orthorhombic Cs$_2$SnBr$_2$I$_4$ [Imm2], +1.6% uniaxial deformation along [001] by HSE06@PBE => calculated band gap E$_g$ 1.24 eV; vs observed: Cs2SnBr2I4 (alloy, Fm-3m): optical gap = 1.4 eV (film, UV-vis-NIR absorption edge)
rhombohedral Hg$_2$AsI [R3m] by PBE+D3(BJ) => calculated band gap E$_g$ 0.00 eV
MgCdS2 [R3m], -3% biaxial strain in the (10-10) plane by HSE06@PBE => calculated band gap E$_g$ 2.84 eV
Li6CSe [P-6m2] by r2SCAN+D3(BJ) => calculated band gap E$_g$ 0.00 eV
monoclinic Al$_2$Zr$_2$O$_7$ [C2/m], at 8 GPa by HSE06@PBE => calculated band gap E$_g$ 5.41 eV
trigonal YAlN$_2$ [P3m1] by HSEsol => calculated band gap E$_g$ 2.88 eV
Be2SnSiN4 [I-4] by vdW-DF => calculated band gap E$_g$ 3.54 eV
nantokite (CuCl) by PBE => calculated band gap E$_g$ 0.51 eV; vs observed: band gap = 3.4 eV
α-Si$_3$N$_4$, (0001) biaxial strain, ε = +1% by HSE06@PBE => calculated band gap E$_g$ 5.93 eV; vs observed: unstrained Si3N4 (P31c): optical gap = 5.6 eV (powder, diffuse reflectance edge)
rhombohedral ordered HfS$_{1.75}$Se$_{0.25}$ [R3m] by HSEsol => calculated band gap E$_g$ 1.21 eV
orthorhombic Li$_7$Pb$_2$ [Cmmm], +1.5% [100] uniaxial strain, lateral dimensions fixed by r²SCAN => calculated band gap E$_g$ 0.00 eV
WMoSSe3 [P3m1], +1% uniaxial strain along [11-20] by GW (G0W0 from LDA) (remark: doubtful) => calculated band gap E$_g$ 1.13 eV